Cs2Fe4Zn2O7 (space group P42/mnm) by r2SCAN => largest spin moment on one atom 3.540 μB
K2AgFeF6 (space group Fm-3m), +2% uniaxial strain along [111], other dimensions held by PBE (remark: not the ground state) => largest spin moment on one atom 4.097 μB, energy relative to the unstrained cell 1.327 meV/atom, uniaxial stress, positive in tension 1.013 GPa
Hf3VS8 (space group P-3m1) by rVV10 => largest spin moment on one atom 1.103 μB
SrVSiO5 (space group C2/c) by r2SCAN => largest spin moment on one atom 1.020 μB
Eu2Os2PtGa10 (space group P4/mbm) by PBE+U => largest spin moment on one atom 6.680 μB
Sr3Os2MnO9 (space group Cmcm) by r2SCAN => largest spin moment on one atom 4.330 μB
MgNiF4 (space group Cmmm) by PBE => largest spin moment on one atom 1.720 μB
strontium manganese trioxide (space group I4/mcm), on the lattice of CaMnO3 by PBEsol => largest spin moment on one atom 2.387 μB [experiment: unstrained SrMnO3 (cubic, Pm-3m): ordered moment 2.6 μB (for Mn, 77 K)]
RbBaMnO3 (space group Cmce) by PBE+U => largest spin moment on one atom 3.820 μB
Rb6Co2O5 (space group P42/mnm) by PBE+U => largest spin moment on one atom 2.520 μB
pyrophanite (manganese(II) titanate) (space group R-3) by PW91 => largest spin moment on one atom 4.213 μB [experiment: ordered moment 4.6 μB (for Mn, neutron diffraction)]
BaMnSb2 (space group I4/mmm), -2.4% biaxial strain in the (100) plane by PBEsol => largest spin moment on one atom 3.568 μB, energy relative to the unstrained cell 8.299 meV/atom, mean in-plane stress, positive in tension -1.989 GPa [experiment: BaMnSb2 (I4/mmm): ordered moment 3.95 μB (for Mn, at 4 K, by neutron diffraction, on a single crystal)]
GdCo4Sn4Ge2 (space group Fmm2) by PBE+U => largest spin moment on one atom 6.920 μB
Sr3Nb2CrO9 (space group P-3m1) by PBE+U => largest spin moment on one atom 2.770 μB
Ca3Ni7B2 (space group R-3m) by PBE => largest spin moment on one atom 0.000 μB
NiClBr, isolated sheet by r2SCAN => largest spin moment on one atom 1.556 μB
Ca2CoCrO5 (space group Cc) by PBE+U => largest spin moment on one atom 2.940 μB
MnZnSb2O7 (space group C2), +0.8% uniaxial strain along [010] by LDA => largest spin moment on one atom 4.654 μB, energy relative to the unstrained cell 0.080 meV/atom, uniaxial stress, positive in tension 0.268 GPa
Ag2MnV3O8 (space group R3m) by PBE (remark: not the ground state) => largest spin moment on one atom 4.278 μB
sodium ferrite (space group C2/m) by PBE => largest spin moment on one atom 3.724 μB [experiment: NaFeO2 (β, Pna21): ordered moment 4.2 μB (for Fe, 290 K)]
K2FeC2O6 (space group Fdd2) by PBE+U => largest spin moment on one atom 3.730 μB
Mn5Sb3O14 (space group P31m) by PBE+U => largest spin moment on one atom 3.920 μB
IrRuCl6, sheet by HSE06 => largest spin moment on one atom 0.886 μB
LiCdCoF6 (space group C2/c) by r2SCAN => largest spin moment on one atom 3.240 μB